Within PBE+U, MgFeF4 (Cmmm) (-2.25% uniaxial strain along [001], other dimensions held) is found to have a largest on-site spin moment of 3.813 μB, an elastic strain energy of 3.862 meV per atom and a uniaxial tensile stress (negative in compression) of -3.856 GPa. A sheet of BiSbN2F2 was studied in PBE+D3, where its ionization energy equals 6.39 eV. cubic MnPb (P2_13) was studied in DFT (LDA) (remark: not the ground state), where its total magnetic moment per atom equals 1.88 μ_B/atom. Within MACE-MPA-0 (machine-learned potential), olivine-type beryllium aluminum oxide is found to have a V/N of 8.4 Å3/atom. Experimentally, it has a volume of 8.16 Å³/atom (diffraction). Within DFT-PBE, rhombohedral TiNbCSi (R3m) is found to have an E_form of -0.61 eV atom⁻¹. α-silicon nitride was studied in DFT-r2SCAN, where its reciprocal of the direction-averaged inverse hole effective mass equals 1.390 m₀. Within PET-MAD-S 1.6 (machine-learned potential), cubic Si4GeC3 (P-43m) is found to have an E_form of 0.16 eV atom⁻¹. Ge5Si (P-3m1) (-1% biaxial strain in the (0001) plane) was studied in GFN1-xTB (tight binding), where its minimum optical phonon frequency ω_min at the Γ point (imaginary modes negative) equals 32.23 cm⁻¹. Within DFT-PBE, tetragonal TiVO4 (I-4m2) (-1% isotropic strain within the (110) plane) is found to have a strain along the (110) plane normal of 1.055 %. W3MoO12 (P4mm) (+2% biaxial strain in the (001) plane) was studied in DFT-PBEsol, where its lattice parameter a equals 5.427 angstrom, its cell length c equals 7.760 angstrom, its mass density equals 6.099 g/cc, its mean distance to the closest neighbouring atom equals 1.849 angstrom, its d_min(W–first shell) equals 1.765 angstrom and its maximum distance from W to its first-shell neighbors equals 1.932 angstrom. Within PBE0@PBE, tetragonal ordered Sn0.125Ge0.125Si0.75 (P-42m) is found to have a theoretical direct band gap of 1.256 eV. Within DFT (LDA), InScZnO4 (R3m) (+2% uniaxial strain along [11-20]) is found to have an electron band mass of 0.27 m₀.